First-principles data

compound, space group, case, method, remark, result, experiment
cubic Ga7 Hf6 Pd16, "Fm-3m, #225", -, DFT-r2SCAN, -, B_0 171 GPa, -
trigonal Hf2 Hg1 S4, "P-3m1, #164", -, DFT-HSE06, -, calculated direct gap E_g^dir 0.90 eV; calculated energy gap including spin-orbit interaction 0.45 eV, -
triclinic Ag1 Al7 F24, "P-1, #2", -, r²SCAN0, -, atomic volume 10.8 Å³/atom, -
orthorhombic Cs1 Cu1 Sc2 Se4, "Cmcm, #63", -, r²SCAN+rVV10, -, B_0 55 GPa, -
triclinic Dy15 O25 Tl1, "P1, #1", (3-11) surface, DFT-r2SCAN, -, surface energy γ 1.08 J/m², -
orthorhombic Ir2 Ru3 V1, "Cmcm, #63", (010) surface, DFT-r2SCAN, -, surface energy γ 2.99 J/m², -
tetragonal Ir2 Si2 Tb1, "P4/nmm, #129", (113) surface, DFT-r2SCAN, -, surface energy γ 1.87 J/m², -
trigonal Al3 Sc1 Te6, "P-31c, #163", -, G₀W₀@r²SCAN (with r²SCAN's spin-orbit coupling added), -, calculated E_g^dir (G0W0+SOC) 2.57 eV; calculated G0W0+SOC direct–fundamental gap difference 0.00 eV, -
orthorhombic B1 Fe1, "Pccn, #56", -, DFT-r2SCAN, -, formation energy per atom -0.12 eV/atom, "B1 Fe1 (Pnma): formation enthalpy -71.2 kJ/mol (powder, 298 K)"
orthorhombic Fe4 Mn1 Si3, "Amm2, #38", (011) surface, DFT-r2SCAN, -, surface energy γ 2.06 J/m², -
rhombohedral C1 Dy2 F2, "R-3m, #166", -, DFT-HSE06, 4f levels left out, calculated direct gap E_g^dir 1.88 eV, -
orthorhombic Cu2 Ni1 Sc1, "Pmmn, #59", "(211) surface, non-spin-polarized", DFT-r2SCAN, -, surface energy γ 1.75 J/m², -
CaMnO3, Pnma, -, r²SCAN+U, -, B_0 194 GPa, "bulk modulus 195 GPa (orthorhombic perovskite, 300 K, synchrotron powder XRD in diamond anvil cell)"
Ge5Se4S, C2/m, -, HSEsol, -, formation energy per atom -0.17 eV/atom, -
monoclinic O24 Ti9 W2, "P21, #4", -, r²SCAN+U, -, formation energy per atom -3.03 eV/atom, -
CrB-type MoB, -, "(111) surface, slab: large", DFT-r2SCAN, -, r²SCAN adsorption energy of F -0.76 eV, -
hexagonal Ac1 H9 Ho2 O9, "P63/m, #176", -, DFT-HSE06, 4f levels left out, calculated bandgap 5.29 eV, -
monoclinic Bi1 O7 W2, "P2/c, #13", -, DFT-r2SCAN, -, B_0 102 GPa, -
orthorhombic Al1 Nb1, "Cmmm, #65", (100) surface, DFT-r2SCAN, -, work function 4.05 eV, -
orthorhombic Cu3 La1 S3, "Pnma, #62", point defect v_Cu, "the study of a defect (r²SCAN, against HSE06's band edges)", -, "energy of formation of the defect with the Fermi energy at the gap centre, in the growth limit that favours it -0.70 eV", -
BaTa2O6, P63/mcm, -, r²SCANh, -, atomic volume 15.6 Å³/atom, -
RbBaCaH3S, P4/nmm, -, DFT-r2SCAN, -, atomic volume 22.8 Å³/atom, -
CaTi3O7, P21/m, interstitial H, "the study of a defect (r²SCAN, against HSE06's band edges)", -, "energy of formation of the defect with the Fermi energy at the gap centre, in the growth limit that favours it -0.07 eV", -
HgMnTe3O12, P2, -, r²SCAN+U, -, formation energy per atom -1.11 eV/atom, -
orthorhombic As1 B3 O6, "P212121, #19", -, DFT-PBEsol, -, atomic volume 15.0 Å³/atom, -
trigonal S6 V5, "P-31c, #163", -, DFT-r2SCAN, the magnetic order is undecided, highest magnetic moment on any atom 2.11 Bohr magnetons; saturation magnetisation μ_0M_s 0.13 T; energetic preference for ferromagnetism over the lowest-lying alternative ordering -139 meV per magnetic atom, -
tetragonal O64 Pb1 Zr31, "P-42m, #111", -, G0W0 with the Bethe-Salpeter equation (from r²SCAN), -, calculated optical energy gap from BSE on top of G0W0 3.91 eV; calculated excitonic binding energy entering the optical bandgap 0.59 eV, -
cubic Re3 Si4 Te3, "Im-3m, #229", (110) surface, r²SCAN+rVV10, may be polar, surface energy γ 1.13 J/m², -
monoclinic Ag2 Hg1 I4, "P2/m, #10", -, HSE06+D3, -, net spin moment 0.00 Bohr magnetons per atom, -
hexagonal K1 O3 W1, "P63/mmc, #194", -, DFT-r2SCAN, -, elastic shear modulus 48 GPa; E 125 GPa, -
orthorhombic Ge3 Zr2, "Immm, #71", non-spin-polarized, DFT-r2SCAN, -, atomic volume 18.6 Å³/atom, -
trigonal Co1 Fe2, "P-3m1, #164", (10-13) surface, DFT-r2SCAN, -, work function 4.51 eV, -